{"compound": "MnTe", "space_group": "Fm3̄m, No. 225", "system": "+0.5% biaxial strain in the (111) plane", "experiment": "unstrained MnTe (P63/mmc): volume 25.25 Å³/atom (diffraction)", "method": "DFT-PBE", "remark": "not the ground state", "volume [Å³ per atom]": 25}
{"compound": "MoN₂", "space_group": "P6₃/mmc, No. 194", "method": "DFT-PBEsol", "density [g/cm³]": 7.369, "mean distance to the nearest neighbour [Å]": 1.611, "lattice constant a [Å]": 2.892, "lattice constant c [Å]": 7.712, "mean distance from the Mo site to its 6 nearest neighbours [Å]": 2.080}